{"formula": "cubic LaAs", "sg": "F-43m", "xc": "GGA-PBE", "volume per atom [Å3/atom]": 39, "experiment": "LaAs (Fm-3m): volume = 29.09 Å³/atom (diffraction)"}
{"formula": "tetragonal Sc2MgO4", "sg": "I4/mmm", "xc": "r²SCAN", "volume per atom [Å3/atom]": 11}
{"formula": "cubic LaAu3", "sg": "Fm-3m", "xc": "PET-MAD-S 1.6 (machine-learned potential)", "volume per atom [Å3/atom]": 22}
{"formula": "trigonal AlW2Hf2C3", "sg": "P-3m1", "case": "(0001) plane strained biaxially by +1.5%", "xc": "SevenNet-l3i5 (machine-learned potential)", "volume per atom [Å3/atom]": 14}
{"formula": "monoclinic ordered W0.5Mo0.5GeSi", "sg": "Cm", "xc": "SCAN", "volume per atom [Å3/atom]": 14}
{"formula": "rhombohedral AlGaSe3", "sg": "R-3c", "xc": "GGA-PBEsol", "volume per atom [Å3/atom]": 21}
{"formula": "tetragonal Li3SbO4", "sg": "I4/mmm", "xc": "GGA-PBEsol", "volume per atom [Å3/atom]": 9, "experiment": "Li3SbO4 (P2/c): volume = 9.49 Å³/atom (293 K, diffraction)"}
{"formula": "orthorhombic ordered Ta0.5Nb0.5O2", "sg": "Cmmm", "case": "at 10 gigapascals", "xc": "MACE-MPA-0 (machine-learned potential)", "volume per atom [Å3/atom]": 12}
{"formula": "CsCl-type AuMg", "xc": "GGA-PBE", "volume per atom [Å3/atom]": 18, "experiment": "volume = 17.31 Å³/atom (diffraction)"}
{"formula": "Nb2Co3Ag", "sg": "R-3m", "case": "-1% uniaxial strain along [1-100]", "xc": "MACE-MPA-0 (machine-learned potential)", "volume per atom [Å3/atom]": 14}
{"formula": "orthorhombic Ti2MgO5", "sg": "Pmmn", "xc": "MACE-MPA-0 (machine-learned potential)", "volume per atom [Å3/atom]": 13, "experiment": "Ti2MgO5 (Cmcm): volume = 11.37 Å³/atom (diffraction)"}
{"formula": "cubic TiTe2", "sg": "Fd-3m", "xc": "DFT-LDA", "volume per atom [Å3/atom]": 25, "experiment": "TiTe2 (P-3m1): volume = 26.76 Å³/atom (diffraction)"}
{"formula": "orthorhombic ordered YTa0.5Nb0.5O4", "sg": "C222", "xc": "PET-MAD-S 1.6+D3(BJ) (machine-learned potential)", "volume per atom [Å3/atom]": 15}
{"formula": "L12 Al3Sc", "sg": "Pm-3m", "xc": "GGA-PBEsol", "volume per atom [Å3/atom]": 17}
{"formula": "α-NaAlO2", "sg": "R-3m", "case": "+1% uniaxial strain along [1-100]", "xc": "GGA-PBEsol", "volume per atom [Å3/atom]": 10}
{"formula": "monoclinic ordered GaP0.375As0.25Sb0.375", "sg": "Pm", "case": "(100) plane strained biaxially by -1.2%", "xc": "SevenNet-0 (machine-learned potential)", "volume per atom [Å3/atom]": 24}
{"formula": "monoclinic Mo3Ti3Hf2N8", "sg": "Pm", "case": "at 5 gigapascals", "xc": "GGA-PBE", "volume per atom [Å3/atom]": 10}
{"formula": "ZnIn2S4", "sg": "P63mc", "xc": "optB88-vdW", "volume per atom [Å3/atom]": 24, "experiment": "volume = 22.63 Å³/atom (diffraction)"}
{"formula": "zinc-blende PbTe", "xc": "DFT-LDA", "volume per atom [Å3/atom]": 45, "experiment": "PbTe (Fm-3m): volume = 33.61 Å³/atom (298 K, diffraction)"}
{"formula": "orthorhombic Sn3In5Cu3Sb", "sg": "Amm2", "case": "uniaxial [010] strain of -0.8%", "xc": "revPBE+D3(BJ)", "volume per atom [Å3/atom]": 23}
{"formula": "monoclinic ordered Si0.5Ge2.5N4", "sg": "Pm", "case": "(001) plane strained biaxially by +0.75%", "xc": "GGA-PBEsol", "volume per atom [Å3/atom]": 12}
{"formula": "monoclinic ordered Sn0.5Si0.5O2", "sg": "C2", "xc": "GGA-PBE", "volume per atom [Å3/atom]": 18}
{"formula": "Ag5InSbO6", "sg": "P312", "xc": "GGA-PBEsol", "volume per atom [Å3/atom]": 14}
{"formula": "monoclinic SiGe2N4", "sg": "P2_1/m", "xc": "GGA-PBEsol", "volume per atom [Å3/atom]": 12}